Calculated properties

formula; symmetry; system; experiment; method; remark; result
trigonal AlTaHfC; No. 164; P-3m1 site ordering, fraction of unlike pairs = 17%; -; r2SCAN; -; density of states within about 0.4 eV of the Fermi level 0.295 states/eV per atom
orthorhombic Ga2PAs; No. 35; uniaxially strained by -1% along [100]; -; PBEsol; -; "lattice constant a 7.766 Å; lattice constant b 15.69 Å; lattice constant c 5.568 Å; density 4.804 g/cm³; mean distance to the nearest neighbour 2.379 Å; shortest distance from As to its first shell of neighbours 2.418 Å"
orthorhombic VTaN2; No. 44; uniaxially strained by -1.5% along [010]; -; PBE; -; volume 9.8 Å³ per atom
trigonal NbZrN2; No. 156; shear strain of +1.5% between the [1-100] and [0001] directions; -; LDA; -; "density of states at the Fermi level 0.807 states/eV per atom; mean Fermi velocity 2.707 10⁵ m/s; energy relative to the unstrained cell 0.396 meV/atom; shear stress 0.604 GPa"
copper iodide; -; two-dimensional crystal; -; GFN1-xTB (tight binding); -; mean electron effective mass 0.63 electron masses
ZnTe; F-43m; -; band gap = 2.3 eV (zincblende); HSE06; -; calculated smallest direct gap 2.004 eV
orthorhombic AgW2; No. 65; -; -; r2SCAN; -; volume 16.1 Å³ per atom
monoclinic Ga5P2AsSb2; No. 8; -; -; HSE06@PBE; -; calculated band gap 1.09 eV
tetragonal zirconium dioxide; No. 137; -; band gap = 5.8 eV (tetragonal); HSE06@PBE; -; calculated band gap 6.12 eV
GeSi3O8; P2/m; +2% biaxial strain in the (001) plane; -; HSE06@PBE; -; calculated smallest direct gap 5.112 eV
trigonal Ge7Si; No. 156; -; -; GFN1-xTB (tight binding); -; volume 24.0 Å³ per atom
LiMgN; Pnma; -4.5% biaxial strain in the (100) plane, other dimensions held; unstrained LiMgN (alloy, Fm-3m): band gap = 3.2 eV (photoacoustic spectroscopy); PBEsol; -; calculated band gap 2.18 eV
monoclinic CdSbS2Br; No. 12; -; -; PBE; -; formation energy -0.55 eV per atom
hexagonal CuAl2Co; No. 187; -; -; PBEsol; -; "density of states within about 0.2 eV of the Fermi level 0.681 states/eV per atom; mean Fermi velocity 3.668 10⁵ m/s; largest spin moment on one atom 0.000 μB"
hcp magnesium metal; No. 194; -; melting point = 923 K (99.8% Mg); r2SCAN; -; "density of states within about 0.2 eV of the Fermi level 0.386 states/eV per atom; melting point 1055 K"
Zr2Sn3Se10; C2/m; -; -; LDA; doubtful: it includes the strain energy of another functional's geometry; formation energy -0.73 eV per atom
trigonal Zn2SrAs2; No. 164; at the lattice parameters of SrZn2P2; -; PBE+D3(BJ); -; calculated smallest direct gap 0.676 eV
cubic AlMn3Ni4; No. 229; -; -; PBEsol; -; volume 11.8 Å³ per atom
GeSb2Se4; -; two-dimensional crystal; -; MS2; -; calculated band gap 0.19 eV
monoclinic SnHfPb2O6; No. 12; -; -; vdW-DF-cx; -; volume 13.9 Å³ per atom
orthorhombic WTa; No. 67; ε_biax = -0.5% in the (100) plane; -; EAM (force field); -; volume 16.7 Å³ per atom
hexagonal TaMoS4; No. 187; -; -; r²SCAN+D3(BJ); -; "density of states within about 0.2 eV of the Fermi level 0.388 states/eV per atom; shear modulus (Hill average) 34.79 GPa; Young's modulus (Hill average) 87.10 GPa; elastic constant C11 218.4 GPa; elastic constant C12 66.69 GPa; elastic constant C13 8.39 GPa"
tetragonal NiLa2SiSe6; No. 123; -; -; PBEsol; -; volume 21.9 Å³ per atom
rhombohedral Ga7P4As3; No. 160; -; -; PET-OMat-S (machine-learned potential); -; formation energy -0.37 eV per atom